Simulation summary

Experiment gives YPd2Sn (Fm-3m) at ambient pressure a volume of 18.81 Å³/atom (diffraction). Within AM05, L21 YPd2Sn (at 5 GPa) is found to have an atomic volume of 18.0 Å^3/atom.
Within r2SCAN, BaCa2S3 (Immm) is found to have an atomic volume of 26.6 Å^3/atom.
Within r2SCAN+D3(BJ)-ATM, Ti3RuAg4 (P4/mmm) is found to have an atomic volume of 16.1 Å^3/atom.
ScHfCo4 (F-43m) was studied in r2SCAN, where its atomic volume equals 13.0 Å^3/atom.
LaPtTe (P-6m2) was studied in r2SCAN, where its atomic volume equals 25.5 Å^3/atom.
Experiment gives CoSi2 (Fm-3m) a volume of 12.87 Å³/atom (diffraction). fluorite-type CoSi2 (Fm-3m) was studied in LDA, where its atomic volume equals 12.3 Å^3/atom.
Within PBEsol, TiNbGe2As2 (P4mm) is found to have an atomic volume of 16.4 Å^3/atom.
Experimentally, unstrained Li3CeBi2 (P-3m1) has a volume of 23.63 Å³/atom (200 K, diffraction). Within PET-OMat-S (machine-learned potential), Li3CeBi2 (P-3m1) (-0.75% biaxial strain in the (10-10) plane) is found to have an atomic volume of 23.9 Å^3/atom.
Experiment gives unstrained Mn (I-43m) a volume of 12.21 Å³/atom (298 K, diffraction). Within MS-B86bl, Mn (R-3m) (-1% biaxial strain in the (0001) plane) is found to have an atomic volume of 10.2 Å^3/atom.
Within r2SCAN, Cs2LaBiSe4 (P2/m) is found to have an atomic volume of 35.4 Å^3/atom.
Within LDA, TiPtS2Se2 (P-3m1) (at 4.5 GPa) is found to have an atomic volume of 17.3 Å^3/atom.
Zr2PbGeS6Se2 (Cm) (at 1.5 GPa) was studied in rVV10, where its atomic volume equals 23.1 Å^3/atom.
In experiments on CdSe (P63mc), the volume is 28.05 Å³/atom (diffraction). Within LDA, zinc-blende CdSe (F-43m) is found to have an atomic volume of 27.0 Å^3/atom.
WPtCu (P4/nmm) was studied in LDA, where its atomic volume equals 13.8 Å^3/atom.
In experiments on unstrained WSnO4 (Pnna), the volume is 13.65 Å³/atom (diffraction). orthorhombic WSnO4 (+1.5% biaxial strain in the (100) plane) was studied in r2SCAN+SOC, where its atomic volume equals 14.1 Å^3/atom.
Within r2SCAN-L, CdSnO3 (P21/m) (-2.25% uniaxial strain along [010]) is found to have an atomic volume of 15.1 Å^3/atom.
Within rVV10, ScSnSbTe4 (R3m) is found to have an atomic volume of 32.7 Å^3/atom.
TiHfZr2 (Cmmm) was studied in PBEsol, where its atomic volume equals 20.7 Å^3/atom.
Within PET-MAD-S 1.6 (machine-learned potential), CuF3 (P6322) (-1% biaxial strain in the (10-10) plane) is found to have an atomic volume of 10.5 Å^3/atom.
Within r2SCAN+SOC, Ba4P2O (Cmce) is found to have an atomic volume of 31.9 Å^3/atom.
When BaSe3 (P-421m) is measured, the volume is 28.15 Å³/atom (diffraction). BaSe3 (C2/m) was studied in r2SCAN+D3(BJ), where its atomic volume equals 29.0 Å^3/atom.
MgAg2SiS4 (I-4) was studied in r2SCAN, where its atomic volume equals 21.6 Å^3/atom.
In2Al2AsBi3 (P3m1) was studied in LC-ωPBE, where its atomic volume equals 30.4 Å^3/atom.
Within LDA, CaPbZr2O6 (Imm2) is found to have an atomic volume of 13.2 Å^3/atom.